Computed values

* Hf₂Ti₃N₅ (No. 139), uniaxially strained by +3.6% along [001]: PET-OMat-S (machine-learned potential) V/N 10.8 Å3/atom
* Sn₃GeO₄ (No. 12), uniaxially strained by +1.5% along [001]: rev-vdW-DF2 harmonic average of the effective mass of holes over crystal directions 2.327 m_e, strain-induced change in total energy 0.150 meV per atom, uniaxial stress (+ tensile, − compressive) 0.425 GPa
* TaVN₂ (No. 187): PBEsol (remark: doubtful) electronic density of states near the Fermi level (within about 0.2 eV) 0.091 states/eV per atom
* Fe2STe, sheet, +1.2% uniaxial strain in its plane, at right angles to a shortest lattice vector: MACE-MPA-0 (machine-learned potential) strain-induced change in total energy 0.557 meV per atom, uniaxial stress (tension positive) 0.450 N/m
* cubic ZnS, uniaxially strained by -0.8% along [110]: PBEsol calculated electronic band gap 1.85 eV; vs observed: unstrained ZnS (sphalerite, F-43m): band gap 3.6 eV (at Γ)
* Ca₂ZrTiO₆ (No. 225): LDA (remark: doubtful: it includes the strain energy of another functional's geometry) E_form -3.45 eV per atom
* MgSiAs₂ (No. 33): PET-OMAD-S (machine-learned potential) lowest optical phonon frequency at Γ (imaginary shown as negative) 53.50 cm⁻¹
* CuPb₄Se₄S₄ (No. 160), +2.4% biaxial strain parallel to (0001): PBE ε_⊥ (normal to the (0001) plane) -1.983 %
* SnSi₄C₅ (No. 119), biaxially strained by +1.5% in the (100) plane, cell otherwise fixed: LDA calculated direct band gap 1.109 eV
* SnGeSiN4 (Pm), -0.5% uniaxial strain along [100]: PET-OMat-S+D3(BJ) (machine-learned potential) strain-induced change in total energy 0.099 meV per atom, uniaxial stress (+ tensile, − compressive) -0.529 GPa
* In₂O₃ (No. 164): PBEsol V/N 12.4 Å3/atom; vs observed: In2O3 (R-3c): volume 12.61 Å³/atom (diffraction)
* InScN₂ (No. 156), +1% biaxial strain parallel to (0001): PET-MAD-S 1.6 (machine-learned potential) V/N 15.0 Å3/atom
* Ti₄C₃ (No. 166), biaxially strained by +3% in the (10-10) plane, cell otherwise fixed: PBEsol calculated electronic band gap 0.00 eV
* MnFe₂Pd₄Ni₅ (No. 25), +1% biaxial strain parallel to (001): PET-OMat-S (machine-learned potential) V/N 12.9 Å3/atom
* GeSi₄C₄Sn (No. 156), +1.5% biaxial strain parallel to (0001): rev-vdW-DF2 (remark: doubtful) c lattice constant 16.14 Å
* MnCl₂ (No. 12), +2% strain along [100], no Poisson relaxation: vdW-DF-cx magnetic moment 0.00 μB/atom
* MnFeCo2 (P4/mmm): SCAN magnetic moment 2.30 μB/atom
* LuNi₄Sn (No. 216), +1% biaxial strain parallel to (001): PBEsol calculated density 10.63 g cm⁻³, mean distance to the closest neighbouring atom 2.564 Å, distance from nickel to the closest atom in its first coordination shell 2.428 Å, d_max from Ni to its first coordination shell 2.463 Å, ε_⊥ (normal to the (001) plane) -1.158 %
* SnSi₃Ge₄ (No. 38): PBEsol V/N 23.1 Å3/atom
* MnCoB2 (Pmn21), +1.6% uniaxial strain along [100], other dimensions held: PBE mean distance to the closest neighbouring atom 1.978 Å, distance from manganese to the closest atom in its first coordination shell 2.133 Å, d_max from Mn to its first coordination shell 2.214 Å
* Sn₄P₃ (No. 166), uniaxially strained by -0.75% along [11-20]: PBE electronic density of states near the Fermi level (within about 0.2 eV) 0.316 states/eV per atom, strain-induced change in total energy 0.347 meV per atom, uniaxial stress (+ tensile, − compressive) -0.597 GPa
* wurtzite ZnSe (P63mc), +3% biaxial strain in the (0001) plane: PBE cell parameter a 4.170 Å, c lattice constant 6.546 Å, calculated density 4.864 g cm⁻³, mean distance to the closest neighbouring atom 2.494 Å, distance from zinc to the closest atom in its first coordination shell 2.494 Å, d_max from Zn to its first coordination shell 2.530 Å; vs observed: unstrained ZnSe (wurtzite, P63mc): a = 3.98, c = 6.53 Å, density 5.266 g/cm³
* SiC (No. 51): PET-OMat-S (machine-learned potential) (remark: doubtful: it relaxed to a cell whose proportions differ from the given one's by over 8%) V/N 10.8 Å3/atom; vs observed: SiC (R3m): volume 10.33 Å³/atom (diffraction)
* Sn₂SSe (No. 227): HSE06 (remark: doubtful: the step to a band edge, which was taken from another method's bands, may not hold here) calculated electronic band gap 0.00 eV